r²SCAN predicts that W4SeTe7 (space group Pm) has a calculated widest band gap in the vicinity of the Fermi level of 0.882 eV and a calculated HOMO-LUMO gap of 0.882 eV.
r²SCAN gives CdMg3O6Zn2 (space group P3m1) a calculated widest band gap in the vicinity of the Fermi level of 1.456 eV and a calculated HOMO-LUMO gap of 1.456 eV.
In experiments on Ga0.25Al0.75N (alloy, wurtzite, P63mc), the band gap is 5.25 eV (film, 300 K, deep-UV photoluminescence). r²SCAN gives a Pb-on-Al substitution (PbAl) (site 2 of 3) in ordered Ga0.25Al0.75N (space group Cm) (under +2.4% of biaxial strain in the (001) plane ({10-11} on the underlying hexagonal axes), 8.33% Pb) a calculated widest band gap in the vicinity of the Fermi level of 1.959 eV and a calculated HOMO-LUMO gap of 0.000 eV.
HSE06@PBE predicts that scheelite hafnium germanate has a calculated widest band gap in the vicinity of the Fermi level of 6.226 eV and a calculated HOMO-LUMO gap of 6.226 eV.
HSE06+D3(BJ) predicts that LuO7ScSi2 (space group C2) has a calculated widest band gap in the vicinity of the Fermi level of 6.708 eV and a calculated HOMO-LUMO gap of 6.708 eV.
HSE06 predicts that ordered Sn0.5Ge0.5O2 (space group I-4m2) has a calculated widest band gap in the vicinity of the Fermi level of 3.156 eV and a calculated HOMO-LUMO gap of 3.156 eV.
Measurements on Si0.5Ge0.5 (alloy, amorphous) find an optical gap of 1.43 eV (film, hydrogenated a-Si,Ge:H, about 50 at.% Ge, magnetron sputtered, Tauc plot). r2SCAN+rVV10 gives As substituting for Ge (site 1 of 5) in SiGe (space group Imm2) (10% As) a calculated widest band gap in the vicinity of the Fermi level of 0.590 eV and a calculated HOMO-LUMO gap of 0.000 eV.
In experiments on undoped MnO (manganosite, Fm-3m), the band gap is 3.6 eV. PBE predicts that a neutral O vacancy defect (VO) in manganese(II) oxide (space group R-3m) (28-atom cell) has a calculated widest band gap in the vicinity of the Fermi level of 0.586 eV and a calculated HOMO-LUMO gap of 0.586 eV.
HSE06@PBE predicts that a neutral Sn-on-Mg antisite defect (SnMg) (site 1 of 3) in Mg4N8Si3Sn (space group C2) (32-atom cell) has a calculated widest band gap in the vicinity of the Fermi level of 2.099 eV and a calculated HOMO-LUMO gap of 1.665 eV.
PBE0@PBE predicts that a neutral Ga-on-Al antisite defect (GaAl) in AlAs2Ga2P (space group Imm2) (30-atom cell) has a calculated widest band gap in the vicinity of the Fermi level of 2.657 eV and a calculated HOMO-LUMO gap of 2.657 eV.
HSE06@PBE gives tetragonal zirconium oxysulfide a calculated widest band gap in the vicinity of the Fermi level of 1.883 eV and a calculated HOMO-LUMO gap of 1.883 eV.
Experiment gives GaInO3 (β-Ga2O3 type, C2/m) a band gap of 3.3 eV (approximate). HSE06@PBE predicts that GaInO3 (space group R3c) has a calculated widest band gap in the vicinity of the Fermi level of 3.298 eV and a calculated HOMO-LUMO gap of 3.298 eV.
PBE gives a La-on-Ba substitution (LaBa) (site 3 of 3) in γ-Ba4O9Ta2 (space group P6_3/m) (1 in 8) a calculated widest band gap in the vicinity of the Fermi level of 3.932 eV and a calculated HOMO-LUMO gap of 0.000 eV.
PBEsol predicts that a Cd-on-Li substitution (CdLi) (4-fold site) in H2LiN (space group C2) (1 in 8) has a calculated widest band gap in the vicinity of the Fermi level of 2.449 eV and a calculated HOMO-LUMO gap of 0.000 eV.
PBE gives a neutral native Ca interstitial (Ca_i) in calcium metavanadate (space group C2/m) (27-atom cell) a calculated widest band gap in the vicinity of the Fermi level of 2.615 eV and a calculated HOMO-LUMO gap of 0.000 eV.
In the lab, undoped C (diamond, Fd-3m) shows a band gap of 5.5 eV (300 K). PBEsol gives B substituting for C in C (space group Fd-3m) (1 in 32) a calculated widest band gap in the vicinity of the Fermi level of 3.846 eV and a calculated HOMO-LUMO gap of 0.000 eV.